formula & symmetry & system & functional & result & measured \\
\hline
AgHg$_2$InS$_4$ & No. 8 & sodium replacing mercury & the study of a defect (r²SCAN+rVV10, against HSE06's band edges) & defect formation energy E$_f$ (E$_F$ at midgap, most favorable chemical potentials) 0.63 eV & - \\
CsSrAsTe$_3$ & No. 14 & - & r²SCAN+rVV10 & volume per atom 38.3 Å^3/atom & - \\
HgGa4As4S & R3m & - & HSE06 & calculated E$_{gap}$ 1.08 eV & - \\
PdV$_2$O$_6$ & No. 2 & (111) slab & r2SCAN & specific surface energy 0.56 J/m^2 & - \\
Sc$_5$GeSe$_5$ & No. 12 & - & r2SCAN & G 50 GPa; Young's modulus E 123 GPa & - \\
Hg$_2$TeI$_3$ & No. 14 & (10$\bar{2}$) slab & HSE06, as a correction to r²SCAN+rVV10 & HSE06 depth of the valence band maximum below the vacuum level 6.79 eV; electron affinity χ calculated with HSE06 4.24 eV & - \\
Ni$_2$V$_4$O$_9$ & No. 9 & (11$\bar{2}$) slab & r2SCAN & specific surface energy 1.31 J/m^2 & - \\
ScCu$_{17}$Ag & No. 160 & - & r2SCAN & volume per atom 12.8 Å^3/atom & - \\
Sc$_2$MgGa$_2$ & No. 127 & (211) slab & r2SCAN & specific surface energy 1.33 J/m^2 & - \\
Ni$_3$Sn$_4$ & No. 12 & (001) slab, spin polarisation off & r2SCAN & specific surface energy 0.98 J/m^2 & - \\
PdZrF$_6$ & No. 148 & - & HSE06 & calculated lowest direct bandgap 4.40 eV & - \\
ZrCuSiAs & P4/nmm & - & r2SCAN & formation energy per atom -0.68 eV per atom & - \\
fcc Ca & - & (110) slab & r²SCAN+rVV10 & specific surface energy 0.65 J/m^2 & - \\
β-ZnP$_2$ & - & - & r2SCAN & volume per atom 19.6 Å^3/atom & ZnP2 (P43212): volume 19.82 Å³/atom (diffraction) \\
matlockite-type BiOBr & - & (001) slab & the study of adsorption in HSE06 (starting from r²SCAN+rVV10's structures) & E$_{ads}$ of CO (HSE06) 0.01 eV & - \\
Hf3AuN & Cmcm & (010) surface & r2SCAN & specific surface energy 2.17 J/m^2 & - \\
Ca2ZrO4 & Pbca & (001) surface & r2SCAN & ionisation energy 4.87 eV & - \\
LaSnO & No. 129 & (100) slab & PBEsol & specific surface energy 0.76 J/m^2 & - \\
BaAg3Zn2 & P6/mmm & (21-32) surface & r²SCAN+rVV10 & work function φ 3.24 eV & - \\
TaVO$_4$ & No. 109 & - & r2SCAN & volume per atom 11.0 Å^3/atom & - \\
InAsSe$_3$ & No. 36 & - & HSE06+D3 & magnetization M 0.00 Bohr magnetons per atom & - \\
Ni6Zn2B & Fm-3m & - & PBEsol & bulk modulus 201 GPa & - \\
half-Heusler ScPdSb & - & neutral palladium vacancy & r2SCAN & net magnetic moment of the vacancy supercell relative to the pristine supercell 0.00 μ_B & - \\
AgCuCdSnSe$_4$ & No. 82 & - & HSE06 & calculated lowest direct bandgap 0.60 eV; calculated E$_{gap}$ with SO coupling 0.50 eV & - \\